{"compound": "CaCu₄P₂", "space_group": "R-3m", "system": "+0.5% biaxial strain in the (0001) plane", "method": "PBEsol", "density of states within about 0.2 eV of the Fermi level [states/eV per atom]": 0.207, "energy relative to the unstrained cell [meV/atom]": 0.595, "mean in-plane stress, positive in tension [GPa]": 1.322}
{"compound": "HfZr₂SiO₈", "space_group": "I-42m", "method": "CAM-B3LYP", "theoretical band gap [eV]": 9.06}
{"compound": "ScGaAl₂N₄", "space_group": "Cmmm", "system": "-1.5% uniaxial strain along [100]", "method": "HSE06", "longest distance from Al to its first shell of neighbours [Å]": 2.117, "mean transverse strain [%]": 0.333}
{"compound": "Li₃PSSe₃", "space_group": "Cm", "method": "r2SCAN", "mean distance from the Li site to its 4 nearest neighbours [Å]": 2.543}
{"compound": "NaPt₃B", "space_group": "P6/mmm", "method": "mBEEF", "density of states within about 0.2 eV of the Fermi level [states/eV per atom]": 0.280}
{"compound": "SrCaSi", "space_group": "P42/mmc", "method": "HSE06", "theoretical band gap [eV]": 0.62}
{"compound": "MgIr₂Ga", "space_group": "Fm-3m", "method": "HSE06", "density of states within about 0.2 eV of the Fermi level [states/eV per atom]": 0.197, "mean Fermi velocity [10⁵ m/s]": 12.48}
{"compound": "Ga₅PAs₂Sb₂", "space_group": "Imm2", "method": "HSE06", "theoretical band gap [eV]": 0.97}
{"compound": "LiAgSe", "space_group": "F-43m", "method": "PBEsol", "volume [Å³/atom]": 19.3}
{"compound": "MgTe", "space_group": "F-43m", "system": "-1.2% uniaxial strain along [110]", "lab value": "unstrained MgTe (P63mc): volume = 32.42 Å³/atom (diffraction)", "method": "r2SCAN", "volume [Å³/atom]": 33.6}
{"compound": "Li6AsO5I", "space_group": "F-43m", "method": "r²SCAN+D3(BJ)-ATM", "lowest optical phonon at the zone centre (negative if imaginary) [cm⁻¹]": 111.9, "mean electronic relative permittivity": 3.105, "long-wavelength refractive index (mean over directions)": 1.762, "birefringence (extraordinary less ordinary index)": 0.000}
{"compound": "L12 Ni₃Sn", "system": "-0.8% uniaxial strain along [001]", "lab value": "unstrained Ni3Sn (Pm-3m): volume = 13.03 Å³/atom (diffraction)", "method": "SCAN+rVV10", "volume [Å³/atom]": 12.3}
{"compound": "RbAlSbH", "space_group": "R3m", "method": "RPA@r²SCAN", "formation energy [eV/atom]": -0.47}
{"compound": "GaAlTe₃", "space_group": "Cmc2₁", "method": "LDA", "volume [Å³/atom]": 27.7}
{"compound": "ScSbV₂O₈", "space_group": "P2", "method": "PBEsol", "lowest optical phonon at the zone centre (negative if imaginary) [cm⁻¹]": 21.39, "mean electronic relative permittivity": 3.638, "long-wavelength refractive index (mean over directions)": 1.907}
{"compound": "Xe (xenon)", "space_group": "Pm-3n", "method": "rVV10", "lowest optical phonon at the zone centre (negative if imaginary) [cm⁻¹]": 11.50}
{"compound": "LuPd₂Au", "space_group": "C2/m", "method": "PET-OMat-S (machine-learned potential)", "highest zone-centre vibration of the computed cell [cm⁻¹]": 162.7}
{"compound": "SbSeO", "space_group": "I4/mmm", "method": "r2SCAN", "lowest optical phonon at the zone centre (negative if imaginary) [cm⁻¹]": -113.6}
{"compound": "Cd₄MgSe₅", "space_group": "I-4m2", "method": "LDA", "formation energy [eV/atom]": -0.66}
{"compound": "VInSbF₆", "space_group": "P3", "system": "+2% biaxial strain in the (0001) plane", "method": "rVV10", "remark": "without LO-TO splitting", "highest zone-center phonon frequency [cm-1]": 391}
{"compound": "CrB-type scandium monosilicide", "method": "HSE06", "remark": "without LO-TO splitting", "highest zone-center phonon frequency [cm-1]": 400}
{"compound": "Ba₂AlTaO₆ (barium aluminum tantalate)", "space_group": "Fm-3m", "system": "+0.5% uniaxial strain along [001]", "method": "PBEsol", "volume [Å³/atom]": 12.5}
{"compound": "AsP₅", "space_group": "Cm", "method": "TASK", "theoretical band gap [eV]": 0.51}
{"compound": "Zn₅S₃Te₂", "space_group": "I-4m2", "method": "PBEsol", "lowest optical phonon at the zone centre (negative if imaginary) [cm⁻¹]": 43.31}
{"compound": "Cs₂InScS₄", "space_group": "P-3m1", "system": "on the lattice of Rb2InScS4", "method": "r2SCAN", "mean distance to the nearest neighbour [Å]": 2.794, "mean distance from the Cs site to its 6 nearest neighbours [Å]": 3.316}
{"compound": "Li₂LaBiS₄", "space_group": "P2/m", "method": "SOGGA", "remark": "doubtful: it includes the strain energy of another functional's geometry", "formation energy [eV/atom]": -1.28}
{"compound": "BaAu2SiSe2Te2", "space_group": "C2", "method": "r2SCAN", "lowest optical phonon at the zone centre (negative if imaginary) [cm⁻¹]": 17.43}
{"compound": "Sc₃GaSe₄Te₂", "space_group": "C2", "method": "HSE12s", "mean electron effective mass [m_e]": 0.27}
{"compound": "Ga₃AlAsP₃", "space_group": "Pmm2", "method": "HISS+SOC", "highest zone-centre vibration of the computed cell [cm⁻¹]": 441.5}
{"compound": "HfZrSe₂Te₂", "space_group": "P-3m1", "method": "optB88-vdW", "volume [Å³/atom]": 28.6}
{"compound": "SnGe₃C₄", "space_group": "Amm2", "method": "SevenNet-l3i5 (machine-learned potential)", "energy of mixing from GeC and SnC in the P42/mnm structure [meV/atom]": 42.02}
{"compound": "Mo₂RuNi", "space_group": "Pmm2", "method": "PBEsol", "lowest optical phonon at the zone centre (negative if imaginary) [cm⁻¹]": 77.50, "electron-phonon coupling constant λ": 0.863, "electrons' mean free path at 300 K [nm]": 2.746}